Q: What does PBE give for SrMg2N2 (space group P-3m1) (-1.2% biaxial strain in the (0001) plane)?
A: The lowest optical phonon at the zone centre (negative if imaginary) is 131.7 cm⁻¹, the mean electronic relative permittivity is 6.132 and the long-wavelength refractive index (mean over directions) is 2.476.

Q: What does HSEsol give for PbRuSrBaO6 (space group I-4)?
A: The largest spin moment on one atom is 1.588 μB.

Task: estimate the r2SCAN result for K2NiF4-type C2S (biaxially strained by +1% in the (110) plane).
Answer: volume 10.8 Å³ per atom
Measurements on unstrained Ca2SiO4 (P21/c) find a volume of 12.37 Å³/atom (diffraction).

Task: estimate the SevenNet-0 (machine-learned potential) result for Zr2NbO6 (space group Immm).
Answer: volume 11.1 Å³ per atom

Task: estimate the PBEsol result for ordered Hf0.25Zr0.75S2 (space group P-43m).
Answer: lowest optical phonon at the zone centre (negative if imaginary) 23.41 cm⁻¹

Task: estimate the r2SCAN result for NiCo7Fe8 (space group P4/mmm).
Answer: density of states within about 0.4 eV of the Fermi level 0.514 states/eV per atom, spin polarisation near the Fermi level -47.88 % and largest spin moment on one atom 3.069 μB

Q: What does PET-OMAD-S (machine-learned potential) give for TaHf2C3 (space group P-3m1)?
A: The lowest optical phonon at the zone centre (negative if imaginary) is 112.4 cm⁻¹.

Q: What does RPBE give for Be2NiAgAl2 (space group Pm) (at 12 GPa)?
A: The density of states within about 0.4 eV of the Fermi level is 0.296 states/eV per atom.

Q: What does PET-OMat-S (machine-learned potential) give for CuAg2Co (space group Pmm2)?
A: The bulk modulus is 113 GPa.

Q: What does BLYP give for Sn2LaBaO6 (space group R32) (6 GPa)?
A: The density of states within about 0.2 eV of the Fermi level is 0.105 states/eV per atom.

Task: estimate the PET-OMat-S (machine-learned potential) result for MnZnSb2 (space group P4/nmm) (remark: not the ground state).
Answer: volume 21.6 Å³ per atom

Q: What does PBE+D3(BJ) give for GeSi5N8 (space group Pm) (+3% biaxial strain in the (001) plane)?
A: The hole mass (harmonic mean over directions) is 1.015 m_e.

Task: estimate the LDA result for Nb2MoReS8 (space group Pmm2) (+1.6% uniaxial strain along [100], other dimensions held).
Answer: density of states within about 0.4 eV of the Fermi level 0.245 states/eV per atom

Task: estimate the TPSS result for MoAl2 (space group P4/mmm).
Answer: density of states within about 0.4 eV of the Fermi level 0.448 states/eV per atom

Task: estimate the PBEsol result for NbMnPSb (space group P3m1) (2 GPa).
Answer: net magnetic moment 0.46 μB per atom

Task: estimate the LDA result for Al4ZnPt (space group I422) (under uniaxial strain of +1.6% in the [001] direction).
Answer: mean transverse strain -0.466 %